| crystal | space group | case | functional | remark | highest zone-center phonon frequency [cm-1] | experiment |
|---|---|---|---|---|---|---|
| monoclinic Ag5Te2Cl | C2/m, no. 12 | - | DFT-PBEsol | doubtful: it relaxed to a cell whose proportions differ from the given one's by over 8%; without LO-TO splitting | 189 | - |
| trigonal Zn3Mn3Se2Te4 | P3m1, no. 156 | - | SevenNet-0 (machine-learned potential) | without LO-TO splitting | 226 | - |
| monoclinic SnGe4O5 | C2/m, no. 12 | - | SevenNet-l3i5 (machine-learned potential) | doubtful: it relaxed to a cell whose proportions differ from the given one's by over 8%; without LO-TO splitting | 611 | - |
| hexagonal MgYNi2 | P63/mmc, no. 194 | - | MACE-MPA-0 (machine-learned potential) | without LO-TO splitting | 281 | - |
| tetragonal Sn2Zr2O | P4/mmm, no. 123 | - | DFT-PBEsol | without LO-TO splitting | 446 | - |
| triclinic CH3F2NOS | P-1, no. 2 | - | r²SCAN+D3(BJ) | without LO-TO splitting | 3153 | - |
| rhombohedral carbon dioxide | R-3c, no. 167 | at 2 GPa | HSE06+D3 | without LO-TO splitting | 2483 | CO2 (alpha-CO2 (cubic), Pa-3): highest zone-centre phonon 2344 cm⁻¹ (film, 65 K, infrared transmission spectroscopy) |
| orthorhombic CH4N2O | P21212, no. 18 | at 1 GPa | HSE06+D3(BJ) | doubtful: it relaxed to a cell whose proportions differ from the given one's by over 8%; without LO-TO splitting | 3651 | - |
| orthorhombic CoNi4 | Immm, no. 71 | - | PET-OMat-S (machine-learned potential) | without LO-TO splitting | 270 | - |
| tetragonal Y3Ru2Al | P4/mmm, no. 123 | - | DFT-r2SCAN | without LO-TO splitting | 243 | - |
| monoclinic Mg4Zn3CdSe8 | C2, no. 5 | - | PET-MAD-S 1.6 (machine-learned potential) | without LO-TO splitting | 308 | - |
| Ag3BrI2 | Imm2 | - | PET-OMat-S (machine-learned potential) | without LO-TO splitting | 116 | - |
| rhombohedral Mg2ScN | R-3m, no. 166 | - | BEEF-vdW | without LO-TO splitting | 466 | - |
| hcp copper | - | +4.5% biaxial strain in the (0001) plane, other dimensions held | DFT-PBEsol | without LO-TO splitting | 228 | - |
| monoclinic VFe2Pt2 | C2/m, no. 12 | - | PET-OMat-S (machine-learned potential) | without LO-TO splitting | 236 | - |
| tetragonal NiCu6Zn | P4/mmm, no. 123 | - | SevenNet-0 (machine-learned potential) | without LO-TO splitting | 235 | - |
| RbInTe | Cmcm | - | PET-OMat-S (machine-learned potential) | without LO-TO splitting | 152 | - |
| Sn2Pb2SeTe3 | C2/m | - | PET-MAD-S 1.6 (machine-learned potential) | without LO-TO splitting | 114 | - |
| C2H8IN | C2/m | at 4.5 GPa | rVV10 | without LO-TO splitting | 3095 | - |
| WMoS3Se | - | sheet, +1% uniaxial strain in its plane, at right angles to a shortest lattice vector | Stillinger-Weber (force field) | without LO-TO splitting | 490 | - |
| cubic cesium tetrathioarsenate | I-43m, no. 217 | - | PET-MAD-S 1.6 (machine-learned potential) | without LO-TO splitting | 371 | - |
| hexagonal K2NbVS4 | P-6m2, no. 187 | - | DFT-r2SCAN | without LO-TO splitting | 420 | - |
| tetragonal TaCo2In | P4/mmm, no. 123 | - | PET-OMat-S (machine-learned potential) | without LO-TO splitting | 212 | - |
| monoclinic C10H6B2F4N4 | C2/m, no. 12 | at 2 GPa | HSE06+D3(BJ) | without LO-TO splitting | 3507 | - |
| rhombohedral YSc2Ga2N5 | R3m, no. 160 | - | PET-OMAD-S (machine-learned potential) | without LO-TO splitting | 666 | - |
| trigonal V5Mo4 | P-3m1, no. 164 | - | PET-OMat-S (machine-learned potential) | without LO-TO splitting | 279 | - |
| orthorhombic NiAu8In5 | Amm2, no. 38 | - | MACE-MPA-0 (machine-learned potential) | doubtful: it relaxed to a cell whose proportions differ from the given one's by over 8%; without LO-TO splitting | 152 | - |
| tetragonal HgZn4S5 | I-4, no. 82 | - | PET-OMat-S+D3(BJ) (machine-learned potential) | without LO-TO splitting | 329 | - |
| monoclinic IrCu6 | C2/m, no. 12 | - | DFT-PBEsol | without LO-TO splitting | 250 | - |
| CuHfF6 | R-3 | - | MACE-MPA-0 (machine-learned potential) | without LO-TO splitting | 608 | - |
| tetragonal MnCo2Al3 | P4/mmm, no. 123 | - | SevenNet-l3i5 (machine-learned potential) | without LO-TO splitting | 367 | - |
| monoclinic Sc3Ni2Si4 | C2/m, no. 12 | - | SevenNet-l3i5 (machine-learned potential) | without LO-TO splitting | 423 | - |